Computed values

cubic CsRbAuCl (space group F$\bar{4}$3m, cubic) | r²SCAN0 | calculated bandgap: 4.81 eV
tetragonal CsMgAs (space group P4/nmm, tetragonal) | r2SCAN | lattice parameter a: 4.634 Å | cell parameter along the c axis: 8.697 Å | volumetric mass density: 4.127 g/cm3 | mean nearest-neighbour (NN) spacing: 3.040 Å
monoclinic CsRbAl$_{2}$S$_{4}$ (space group C2, monoclinic) | r2SCAN | hole conductivity effective mass (directional harmonic mean): 1.840 m0 | ω$_{max}$(Γ) of the simulation cell: 527.8 1/cm | mixing enthalpy with respect to C2/c RbAlS$_{2}$ and C2/c CsAlS$_{2}$: 3.710 meV per atom
ThOsH6 (space group R-3m), at 2 GPa | PBEsol | lowest Γ-point phonon frequency excluding acoustic modes (imaginary reported as negative): 76.87 1/cm | average high-frequency dielectric constant: 9.872 | polarization-averaged long-wavelength refractive index: 3.142 | optical anisotropy Δn (n$_{e}$ − n$_{o}$): 0.018
hexagonal Y$_{2}$ScGa$_{6}$ (space group P6/mmm, hexagonal) | LAK | N(E) within ~0.2 eV of E$_{F}$: 0.409 states/eV per atom
MgSnSiO5 (space group Cc) | r2SCAN (remark: without LO-TO splitting) | highest-frequency Γ mode without LO–TO splitting: 986 1/cm
rocksalt cadmium sulfide (space group Fm$\bar{3}$m, cubic) | r2SCAN | V/N: 20.3 Å³/atom; vs lab value: CdS (F-43m): volume 24.81 Å³/atom (diffraction)
Au5Si (space group P-62m) | PBEsol | V/N: 16.7 Å³/atom